Formula  Space group  Case  Functional  Result  experiment
Bi4MgO12Zn  Pm  -0.8% biaxial strain in the (001) plane  r2SCAN+D3(BJ)  theoretical minimum direct band gap 0.318 eV  -
C2Mo3N2Nb  P3m1  +3.6% biaxial strain in the (0001) plane  PBE  DOS within ~0.2 eV of E_F 0.310 states/eV per atom; strain energy per atom 52.20 meV/atom; average of the two in-plane principal stresses (tension taken as positive) 20.63 GPa  -
BInN2  P3m1  -  RPBE  theoretical minimum direct band gap 0.866 eV  -
Se4SnW  P-6m2  +2.4% biaxial strain in the (0001) plane  rev-vdW-DF2  a 3.592 Å; c 12.66 Å; D_calc 7.257 g/cc; mean NN distance 2.672 Å; shortest Se nearest-neighbour distance 2.614 Å; first-shell Se bond distance (max.) 2.730 Å  -
C5Hf4Nb  I4/mmm  -  PBE  theoretical E_g 0.00 eV  -
GaIn3S2Se2  P3m1  -2.4% biaxial strain in the (0001) plane  PBE+D3(BJ)  a 3.786 Å; c 16.49 Å; D_calc 5.161 g/cc; mean NN distance 2.529 Å; shortest In nearest-neighbour distance 2.513 Å; first-shell In bond distance (max.) 2.775 Å  -
h-BN  P63/mmc  +3% uniaxial strain along [1-100]  r2SCAN+rVV10  theoretical minimum direct band gap 4.006 eV  BN (hexagonal (layered), P63/mmc): smallest direct gap 6.42 eV (film, 300 K, photocurrent excitation spectroscopy)
BiK2O6Sb  R3  -  PBEsol  mean atomic volume 16.5 Å^3/atom  -